cubic perovskite RbZnF3 in Pm-3m
functional: PBE+D2
average electronic part of the relative permittivity: 2.485
orientationally averaged refractive index in the long-wavelength limit: 1.577
birefringence n_∥ − n_⊥ relative to the optic axis: 0.000
measured: refractive index = 1.508 (powder, at 589 nm, grain immersion)

AgKSb2S4 in C2
functional: PBEsol
remark: doubtful
average electronic part of the relative permittivity: 8.673
orientationally averaged refractive index in the long-wavelength limit: 2.945

cubic BaTiO3 in Pm-3m
functional: PBEsol
average electronic part of the relative permittivity: 6.798
orientationally averaged refractive index in the long-wavelength limit: 2.607
birefringence n_∥ − n_⊥ relative to the optic axis: 0.000
measured: refractive index = 2.4 (cubic, single crystal, approximate, above Curie point, interferometry); BaTiO3 (P4mm): size of the birefringence = 0.097 (single crystal, at 450 nm); BaTiO3 (tetragonal perovskite, P4mm): electronic permittivity = 5.3 (single crystal, ellipsometry)

Ga3ScO6 in R3
functional: PBEsol
average electronic part of the relative permittivity: 4.534
orientationally averaged refractive index in the long-wavelength limit: 2.129
birefringence n_∥ − n_⊥ relative to the optic axis: -0.049

rock-salt strontium sulphide in Fm-3m
functional: PBE
average electronic part of the relative permittivity: 4.651
orientationally averaged refractive index in the long-wavelength limit: 2.156
birefringence n_∥ − n_⊥ relative to the optic axis: 0.000
measured: electronic permittivity = 4.4 (rock-salt), refractive index = 2.11 (at 590 nm)

ordered Na0.5Li0.5O4Cl in Amm2
functional: PBE
average electronic part of the relative permittivity: 2.217
orientationally averaged refractive index in the long-wavelength limit: 1.489

ScAlN2 in Pmn21
functional: PBEsol
average electronic part of the relative permittivity: 6.306

ScGaYAlN4 in Pm
functional: r2SCAN+D3(BJ)
average electronic part of the relative permittivity: 5.757
orientationally averaged refractive index in the long-wavelength limit: 2.399

ZrTiO4 in P2/c
functional: PBE
average electronic part of the relative permittivity: 5.435
orientationally averaged refractive index in the long-wavelength limit: 2.331
measured: ZrTiO4 (Pbcn): refractive index = 2.2 (film, at 500 nm)

ordered AlAs0.25P0.75 in P-43m
functional: PBE
remark: doubtful
average electronic part of the relative permittivity: 8.421
orientationally averaged refractive index in the long-wavelength limit: 2.902

lithium scandium tetrafluoride (LiScF4) in C2/m
functional: PBE
average electronic part of the relative permittivity: 2.492
orientationally averaged refractive index in the long-wavelength limit: 1.579

HgPdCs2I6 in I4/mmm
functional: PBE
remark: doubtful
average electronic part of the relative permittivity: 6.448
orientationally averaged refractive index in the long-wavelength limit: 2.539

ordered CsBr0.5Cl0.5 in P4/mmm
functional: PBE
average electronic part of the relative permittivity: 3.023
orientationally averaged refractive index in the long-wavelength limit: 1.739
birefringence n_∥ − n_⊥ relative to the optic axis: 0.003

ferroelectric LN in R3c
functional: PBE
average electronic part of the relative permittivity: 5.396
orientationally averaged refractive index in the long-wavelength limit: 2.323
birefringence n_∥ − n_⊥ relative to the optic axis: -0.037
measured: electronic permittivity = 4.5 (single crystal, at 1060 nm, square of refractive index at 1.06 um), refractive index = 2.286 (single crystal, n0), size of the birefringence = 0.09 (single crystal, at 589 nm)

BaSeS3 in P21/m
functional: PBEsol
remark: doubtful
average electronic part of the relative permittivity: 7.081
orientationally averaged refractive index in the long-wavelength limit: 2.661

SiS2-type beryllium diiodide
functional: PBE+D3(BJ)
average electronic part of the relative permittivity: 3.936
orientationally averaged refractive index in the long-wavelength limit: 1.984
measured: refractive index = 1.988 (orthorhombic, at 589 nm, greatest principal value)

zircon thorium orthogermanate
functional: PBEsol
average electronic part of the relative permittivity: 4.042
orientationally averaged refractive index in the long-wavelength limit: 2.011
birefringence n_∥ − n_⊥ relative to the optic axis: 0.083
measured: refractive index = 1.954 (at 589 nm, along c, polarizing microscope)

ZnSn3O4 in I4mm
functional: PBE+D3(BJ)
average electronic part of the relative permittivity: 7.465

Ti2HfSi3C6 in P31m
functional: PBE
remark: doubtful
average electronic part of the relative permittivity: 12.99
orientationally averaged refractive index in the long-wavelength limit: 3.604

zinc silicon nitride (ZnSiN2) in P3m1
functional: PBEsol
remark: doubtful
average electronic part of the relative permittivity: 5.976

BaSrZrTiO6 in I-4
functional: PBEsol
average electronic part of the relative permittivity: 5.534
orientationally averaged refractive index in the long-wavelength limit: 2.352
birefringence n_∥ − n_⊥ relative to the optic axis: 0.009

ordered Cs0.75Rb0.25Cl in Pm-3m
functional: PBEsol
average electronic part of the relative permittivity: 2.473
orientationally averaged refractive index in the long-wavelength limit: 1.573
birefringence n_∥ − n_⊥ relative to the optic axis: 0.000

wurtzite aluminium phosphide in P63mc
functional: PBE
average electronic part of the relative permittivity: 8.199
measured: AlP (F-43m): electronic permittivity = 7.54

InAl2B3N6 in P31m
functional: PBEsol
average electronic part of the relative permittivity: 5.571
orientationally averaged refractive index in the long-wavelength limit: 2.360
birefringence n_∥ − n_⊥ relative to the optic axis: 0.045

Rb2TeBr5Cl in I4mm
functional: r2SCAN
average electronic part of the relative permittivity: 3.661
orientationally averaged refractive index in the long-wavelength limit: 1.913

ordered Sc0.5Ga0.25Al0.25N in P4/mmm
functional: PBE
remark: doubtful
average electronic part of the relative permittivity: 10.88
orientationally averaged refractive index in the long-wavelength limit: 3.298

ordered In0.5Ga0.5AlO3 in R3
functional: PBE
average electronic part of the relative permittivity: 4.021

ordered InSe0.25S0.75 in R3m
functional: PBE+D3(BJ)
remark: doubtful
average electronic part of the relative permittivity: 7.689
orientationally averaged refractive index in the long-wavelength limit: 2.773

Cr2AgK3O8 in P-3m1
functional: PBE
average electronic part of the relative permittivity: 3.568
orientationally averaged refractive index in the long-wavelength limit: 1.889
birefringence n_∥ − n_⊥ relative to the optic axis: -0.075

Li9P2N in R-3m
functional: PBEsol
average electronic part of the relative permittivity: 5.705
orientationally averaged refractive index in the long-wavelength limit: 2.389

cubic perovskite caesium magnesium fluoride
functional: PBEsol
average electronic part of the relative permittivity: 2.492
orientationally averaged refractive index in the long-wavelength limit: 1.579
birefringence n_∥ − n_⊥ relative to the optic axis: 0.000

SnZrSr2O6 in P4/mmm
functional: PBEsol
average electronic part of the relative permittivity: 4.357
orientationally averaged refractive index in the long-wavelength limit: 2.087
birefringence n_∥ − n_⊥ relative to the optic axis: -0.003